DFT results

At the OFR2 level, L12 TiPd3 in Pm-3m (-0.75% biaxial strain in the (111) plane) shows an average Fermi velocity of 2.275 10⁵ m/s, an elastic strain energy of 2.279 meV/atom and an avg. in-plane stress (+ = tension) of -3.239 GPa.
According to DFT-HSE06, manganese disulfide (MnS2) in R-3m, #166 has a calculated bandgap energy of 0.31 eV. As measured, MnS2 (Pa-3) has a band gap of 2.0 eV (approximate value quoted from Zhou et al.).
According to DFT-HSE06, CaZn2Ga2 in Fmmm has a mean atomic volume of 19.3 Å^3/atom.
According to DFT-HSE06, AlMo4 in I4/m has a C33 of 419.0 GPa, a C44 of 134.3 GPa, a polycrystalline Poisson's ratio ν (Hill average) of 0.279, a vL (polycrystal) of 6.789 km s⁻¹, a S-wave velocity of the polycrystalline material of 3.756 km s⁻¹ and an elastic-constant Debye temperature TD of 502.8 K.
At the DFT-r2SCAN level, PtCu2Al3 in Cmmm, #65 shows a density of states within about 0.2 eV of the Fermi energy of 0.239 states/eV per atom, an intraband plasma frequency ωp (isotropic average) of 6.630 eV and a ⟨ρλ⟩ (orientational average) of 12.04 10⁻¹⁶ Ω m².
At the DFT-PBEsol level, B3P2N in P3m1 shows a min. optical phonon freq. at Γ (imag. as negative) of 136.7 cm-1.
At the DFT-PBEsol level, Ba2OTe in P4/nmm, #129 (remark: doubtful: two programs disagree under PBEsol) shows a formation enthalpy of -2.21 eV atom⁻¹.
At the DFT-HSE06 level, anatase (titanium dioxide) (under biaxial strain of +1.6% in the (001) plane, other dimensions fixed) shows a calculated direct gap Eg,dir of 3.791 eV. In the lab, unstrained TiO2 (anatase, I41/amd) shows a smallest direct gap of 3.5 eV.